Simulation summary

SrNb2C2 (P2/m) (-1% biaxial strain in the (010) plane) was studied in BLYP, where its DOS within ~0.2 eV of EF equals 0.483 states/eV per atom, its E_strain equals 2.974 meV atom⁻¹ and its average of the two in-plane principal stresses (tension taken as positive) equals -2.687 GPa. Within RPBE, SrRh2 (Fd-3m) is found to have a DOS within ~0.2 eV of EF of 1.220 states/eV per atom. Within PBEsol, MoSiC₂ (P3m1, no. 156) (biaxially strained by +1% in the (101̄0) plane) (remark: doubtful: the average over energy may be far from the value at the Fermi level itself, and can even change the other way) is found to have a DOS within ~0.2 eV of EF of 0.301 states/eV per atom. Heusler VFe₂Al was studied in PBEsol, where its DOS within ~0.2 eV of EF equals 0.109 states/eV per atom. ZrGe (Fm3̄m, no. 225) was studied in r2SCAN, where its DOS within ~0.2 eV of EF equals 0.221 states/eV per atom and its mean carrier speed at the Fermi energy equals 5.061 10⁵ m/s. BiVS4 (P2/m) (+1% biaxial strain in the (100) plane) was studied in PBE+D3(BJ), where its DOS within ~0.2 eV of EF equals 0.359 states/eV per atom, its spin polarization near the Fermi level equals 33.90 %, its E_strain equals 1.572 meV atom⁻¹ and its average of the two in-plane principal stresses (tension taken as positive) equals 1.426 GPa. Within LAK, W₄MoCAs₄ (P3m1, no. 156) (biaxially strained by -0.75% in the (112̄0) plane) is found to have a DOS within ~0.2 eV of EF of 0.347 states/eV per atom. Within PBEsol, hexagonal Ni₂In (remark: doubtful) is found to have a DOS within ~0.2 eV of EF of 0.656 states/eV per atom. Within PBEsol, W5Mo (Cmmm) is found to have a DOS within ~0.2 eV of EF of 0.508 states/eV per atom. epsilon-TiH₂ (biaxially strained by -0.8% in the (001) plane) was studied in r2SCAN, where its DOS within ~0.2 eV of EF equals 0.390 states/eV per atom, its mean carrier speed at the Fermi energy equals 2.456 10⁵ m/s, its E_strain equals 0.759 meV atom⁻¹ and its average of the two in-plane principal stresses (tension taken as positive) equals -1.426 GPa. YPt₃B (Pm3̄m, no. 221) was studied in LDA, where its DOS within ~0.2 eV of EF equals 0.587 states/eV per atom. Within PBEsol, beta-MoNi₄ is found to have a DOS within ~0.2 eV of EF of 1.018 states/eV per atom. Within PBEsol+D3(BJ), Au₃CuSn₄ (P2/m, no. 10) (uniaxial [001] strain of -3%) is found to have a DOS within ~0.2 eV of EF of 0.323 states/eV per atom. Within revTPSS, Co (Fm-3m) is found to have a DOS within ~0.2 eV of EF of 1.070 states/eV per atom, a mean carrier speed at the Fermi energy of 4.035 10⁵ m/s, a spin polarization near the Fermi level of -72.64 % and a largest local spin magnetic moment μ_spin of 1.688 μB. Experiment gives Co (cubic close-packed (fcc), nanocrystalline, Fm-3m) an ordered moment of 1.8 μB (film, 21.6 nm, for Co, 300 K, SQUID magnetometry). Within r²SCAN+D3(BJ), CaCdGe (P-62m) (remark: doubtful) is found to have a DOS within ~0.2 eV of EF of 0.057 states/eV per atom. Within r2SCAN, hexagonal MnPtGa is found to have a DOS within ~0.2 eV of EF of 0.304 states/eV per atom, a spin polarization near the Fermi level of -0.27 % and a largest local spin magnetic moment μ_spin of 4.004 μB. Within PBE, an ultrathin sheet of WTaTe₄ (biaxially strained in plane by +0.75%) is found to have a DOS within ~0.2 eV of EF of 0.331 states/eV per atom and a mean in-plane 2D stress (positive = tensile) of 0.811 N/m. VSSe (P-6m2) was studied in LDA, where its DOS within ~0.2 eV of EF equals 0.973 states/eV per atom and its largest local spin magnetic moment μ_spin equals 0.000 μB. Within PW91, InAlPSb (P3m1) (+1% biaxial strain in the (10-10) plane) is found to have a DOS within ~0.2 eV of EF of 0.075 states/eV per atom, an E_strain of 1.905 meV atom⁻¹ and an average of the two in-plane principal stresses (tension taken as positive) of 0.995 GPa. Within LAK, YHf₂Zr (P6̄m2, no. 187) (at 1 GPa) is found to have a DOS within ~0.2 eV of EF of 0.793 states/eV per atom and a mean carrier speed at the Fermi energy of 3.137 10⁵ m/s. CeMo₂CSi₂ (P4/mmm, no. 123) (biaxially strained by +1% in the (110) plane) was studied in PBE (remark: doubtful), where its DOS within ~0.2 eV of EF equals 0.826 states/eV per atom. Within rSCAN, cubic Laves phase LuAl2 (Fd-3m) is found to have a DOS within ~0.2 eV of EF of 0.555 states/eV per atom. LiMg₂Pt (Fm3̄m, no. 225) ((111) in-plane biaxial strain of +2%, no out-of-plane cell relaxation) was studied in PBE, where its DOS within ~0.2 eV of EF equals 0.375 states/eV per atom, its mean carrier speed at the Fermi energy equals 8.082 10⁵ m/s, its E_strain equals 6.875 meV atom⁻¹ and its average of the two in-plane principal stresses (tension taken as positive) equals 3.264 GPa. Within PBEsol, Cr₃TaCN₃ (P3m1, no. 156) (+1.6% [0001] uniaxial strain, lateral dimensions fixed) is found to have a DOS within ~0.2 eV of EF of 0.423 states/eV per atom, an E_strain of 5.631 meV atom⁻¹ and a uniaxial normal stress (compression negative) of 12.67 GPa.